We ran DFT (PBE) on Pt3NiSi4 in Pmc21 (+0.75% biaxial strain in the (001) plane) and found that its lattice constant a is 3.584 Å, its lattice constant b is 11.98 Å, its lattice constant c is 5.486 Å, its density is 10.67 g/cm³, its mean distance to the nearest neighbour is 2.397 Å and its shortest distance from Ni to its first shell of neighbours is 2.371 Å.

When ordered Mo0.75W0.25S2 in Pmm2 is calculated with GLLB-SC (remark: doubtful), the mean electron effective mass is 0.72 m_e.

When Sn2Cu3Ni3 in Amm2 is calculated with PW91 (remark: doubtful: it includes the strain energy of another functional's geometry), the formation energy is -0.06 eV/atom.

When monoclinic NbTe2 (biaxially strained by +0.8% in the (001) plane) is calculated with r2SCAN+D3(BJ), the lattice constant a is 14.78 Å, the lattice constant b is 3.696 Å, the lattice constant c is 9.373 Å, the density is 7.231 g/cm³, the mean distance to the nearest neighbour is 2.744 Å and the shortest distance from Te to its first shell of neighbours is 2.669 Å. Experimentally, NbTe2 (C2/m) has a = 19.321, b = 3.634, c = 9.308 Å (295 K, powder XRD, on the paper's own axes). Experimentally, unstrained NbTe2 (monoclinic, distorted octahedral, C2/m) has a density of 7.37 g/cm³.

When AlBiO3 in I4/mcm is calculated with DFT-LDA, the volume is 10.5 Å³/atom.

We ran PW91 on CsAgCl2 in P-3m1 and found that its volume is 30.4 Å³/atom. When CsAgCl2 (Cmcm) is measured, the volume is 29.84 Å³/atom (diffraction).

We ran DFT (PBE) on WC-type MoN in P-6m2 and found that its density of states at the Fermi level is 0.529 states/eV per atom and its mean Fermi velocity is 6.491 10⁵ m/s.

When Ni2SO in P4/mmm is calculated with DFT (PBE) (remark: doubtful), the elastic constant C13 is 93.59 GPa, the elastic constant C33 is 326.8 GPa, the elastic constant C44 is 23.78 GPa, the Poisson's ratio (Hill average) is 0.372, the longitudinal speed of sound in a polycrystal is 6.058 km/s and the transverse speed of sound in a polycrystal is 2.731 km/s.

We ran DFT (PBEsol) on Pd5Ru2Ge2Si2 in P3m1 and found that its density is 9.469 g/cm³, its mean distance to the nearest neighbour is 2.478 Å, its lattice constant a is 4.112 Å, its lattice constant c is 11.20 Å and its mean distance from the Pd site to its first shell of neighbours is 2.766 Å.

When Ru3Pt in R-3m is calculated with DFT (PBEsol), the density is 15.02 g/cm³, the mean distance to the nearest neighbour is 2.645 Å, the lattice constant a is 2.684 Å, the lattice constant c is 26.49 Å and the mean distance from the Ru site to its 12 nearest neighbours is 2.680 Å.

When NiCo3Fe4 in Pmm2 is calculated with WC, the net magnetic moment is 1.84 μB/atom.

When PtNa2O2 in Immm (biaxially strained by -2.4% in the (001) plane) is calculated with TPSS, the mean electron effective mass is 0.84 m_e.